Q: What does mBJ give for LaO₁₀Pd₄Y₃ (space group Pm) (ε_biax = +2.4% in the (001) plane, all other strains zero)?
A: The calculated lowest direct bandgap is 1.567 eV.

Q: What does AM05 give for HfS2 (space group Pbca)?
A: The calculated lowest direct bandgap is 1.246 eV.

Q: What does HSE06+D3(BJ) give for S₂Ti (space group P6₃mc) (biaxial ε_∥ = +2.4%, (0001) plane)?
A: The calculated lowest direct bandgap is 1.041 eV, the strain energy is 13.04 meV/atom and the mean biaxial stress (tension positive) is 4.435 GPa.

Q: What does ωB97X give for ordered Cs₀.₅K₀.₅MgP (space group P4mm)?
A: The calculated lowest direct bandgap is 6.377 eV.

Q: What does DD-PBE0 give for SnWMoS6 (space group Cm) (+2% uniaxial strain along [010])?
A: The calculated lowest direct bandgap is 0.799 eV.

Q: What does HSE give for NaGeP (space group P3m1)?
A: The calculated lowest direct bandgap is 2.179 eV.

Task: estimate the HSE result for pyrite-type N₂Pt (biaxial ε_∥ = +1.6%, (001) plane).
Answer: calculated lowest direct bandgap 2.204 eV

Q: What does HISS give for ordered In₀.₅Ga₀.₅BAs₂ (space group Amm2)?
A: The calculated lowest direct bandgap is 1.172 eV and the m_h* (harmonic average over directions) is 0.197 m0.

Task: estimate the HSE result for Al4P2AsSb (space group P-4m2).
Answer: calculated lowest direct bandgap 1.546 eV

Q: What does r²SCAN give for In2Al3N5 (space group R3m) (+1% biaxial strain in the (0001) plane)?
A: The calculated lowest direct bandgap is 1.421 eV.

Q: What does PBE0 give for AuBrClINa₄ (space group P2/m) (under uniaxial strain of -0.8% in the [001] direction)?
A: The calculated lowest direct bandgap is 3.537 eV.

Q: What does r²SCAN give for RbLiGa2S4 (space group I-4) (+3% biaxial strain in the (100) plane)?
A: The calculated lowest direct bandgap is 2.783 eV.

Task: estimate the HSE result for AgKSSeZn (space group P-1).
Answer: calculated lowest direct bandgap 2.570 eV

Task: estimate the HSE result for Br₆CdCsIn (space group P312).
Answer: calculated lowest direct bandgap 3.933 eV

Q: What does GGA-PBEsol give for ordered KBr₀.₅I₀.₅ (space group R-3m)?
A: The calculated lowest direct bandgap is 3.782 eV.

Task: estimate the LDA result for O₆Pd₂Zr (space group P-31m) ([1-100] axis strained by +1%, remaining dimensions unchanged).
Answer: calculated lowest direct bandgap 1.106 eV

Task: estimate the DD-RSH-CAM result for AcCuOTe (space group P4/nmm) (biaxial ε_∥ = -1%, (001) plane).
Answer: calculated lowest direct bandgap 2.694 eV

Task: estimate the MS0 result for Pb₃S₃Se₂Sn₂ (space group R3m) (under 2 GPa pressure) (remark: doubtful: the gap is so narrow that the bands may be crossed or inverted).
Answer: calculated lowest direct bandgap 0.102 eV

Q: What does LDA give for KNaPRb (space group F-43m)?
A: The calculated lowest direct bandgap is 1.111 eV.

Q: What does r²SCAN give for AlCaGa₃O₇ (space group P1) (under uniaxial strain of -1% in the [010] direction)?
A: The calculated lowest direct bandgap is 3.635 eV.

Task: estimate the r²SCAN result for Cd4Se3Te (space group Cm).
Answer: calculated lowest direct bandgap 0.848 eV

Task: estimate the LDA result for Mg3Zn3S2Te3Se (space group Cm) (+2% uniaxial strain along [010], other dimensions held).
Answer: calculated lowest direct bandgap 1.492 eV

Q: What does HSE give for I₂Sn₃Te₂ (space group C2/m)?
A: The calculated lowest direct bandgap is 0.968 eV.

Task: estimate the WC result for antiperovskite NSbSr₃ (biaxial ε_∥ = -2%, (001) plane) (remark: doubtful: the gap is so narrow that the bands may be crossed or inverted).
Answer: calculated lowest direct bandgap 0.088 eV
Experimentally, NSbSr3 (Pm-3m) has an optical gap of 1.15 eV (at an unstated temperature, by diffuse reflectance, on a powder).